First-principles data

When BaNbAs₂ (R-3m, rhombohedral) is calculated with HSE, the density of states within about 0.2 eV of the Fermi level is 0.562 states/eV per atom and the mean Fermi velocity is 4.122 10⁵ m/s.
When CH₇N₇O₄ (Pc, monoclinic) (+3.6% biaxial strain in the (001) plane) is calculated with r²SCAN+D3(BJ), the longest distance from H to its first shell of neighbours is 1.018 Å.
When NiAgRu₆ (P2/m, monoclinic) is calculated with r²SCAN (remark: without LO-TO splitting), the top optical phonon is 243 cm⁻¹.
We ran rMS-RPBEl on AgVS₂ (P6₃/mmc, hexagonal) and found that its density of states within about 0.2 eV of the Fermi level is 0.519 states/eV per atom.
We ran GGA-PBEsol on Mg₃Zn₃S₄Se₂ (P3m1, trigonal) and found that its energy of formation is -1.0 eV per atom.
When BaCaCdAs2 (Cmc21) is calculated with r²SCAN, the volume is 29 Å³ per atom.
We ran GGA-PBEsol on LaBiO4 (C2/c) and found that its computed band gap is 0.9 eV.
We ran PET-MAD-S 1.6+D3(BJ) (machine-learned potential) on chalcopyrite CuGaS2 (I-42d) and found that its shear modulus (Hill average) is 32.95 GPa, its Young's modulus (Hill average) is 87.23 GPa, its elastic constant C11 is 108.1 GPa, its elastic constant C12 is 68.95 GPa, its elastic constant C13 is 70.00 GPa and its elastic constant C33 is 108.1 GPa.
We ran GW (G0W0@r²SCAN) on TiO₂ (P6₂22, hexagonal) and found that its computed smallest direct gap is 5.935 eV. Experimentally, TiO2 (anatase, I41/amd) has a smallest direct gap of 3.98 eV (experiment quoted from earlier work).
We ran PET-OMat-S (machine-learned potential) on Ta₂CoNiSi₂ (R-3m, rhombohedral) and found that its lowest optical phonon at the zone centre (negative if imaginary) is 121.5 cm⁻¹.
When HfTiN (P4/nmm, tetragonal) is calculated with r²SCAN, the elastic constant C33 is 284.6 GPa, the elastic constant C44 is 130.2 GPa, the Poisson's ratio (Hill average) is 0.249, the longitudinal speed of sound in a polycrystal is 6.066 km/s, the transverse speed of sound in a polycrystal is 3.504 km/s and the elastic Debye temperature is 484.7 K.
We ran PET-MAD-S 1.6 (machine-learned potential) on AgNaZnSiTe₄ (I-4, tetragonal) and found that its energy of formation is -0.4 eV per atom.
When Cr₃Fe (Cmcm, orthorhombic) (-2.4% biaxial strain in the (001) plane) is calculated with GGA-PBEsol (remark: doubtful: the cells may be in different spin or electronic states, so their differences needn't come from the stated change), the density of states within about 0.2 eV of the Fermi level is 1.174 states/eV per atom.
When PtSTe (F-43m, cubic) is calculated with PET-OMAD-S (machine-learned potential), the bulk modulus is 57 GPa.
We ran MACE-MPA-0 (machine-learned potential) on Ir₄N (Pm-3m, cubic) and found that its bulk modulus is 283 GPa.
We ran r²SCAN+D3(BJ) on Sn₄S₅Se₂Te (P3m1, trigonal) (-1.5% uniaxial strain along [11-20]) and found that its lattice constant a is 3.750 Å, its lattice constant c is 24.60 Å, its density is 5.155 g/cm³, its mean distance to the nearest neighbour is 2.625 Å, its shortest distance from Sn to its first shell of neighbours is 2.580 Å and its longest distance from Sn to its first shell of neighbours is 2.886 Å.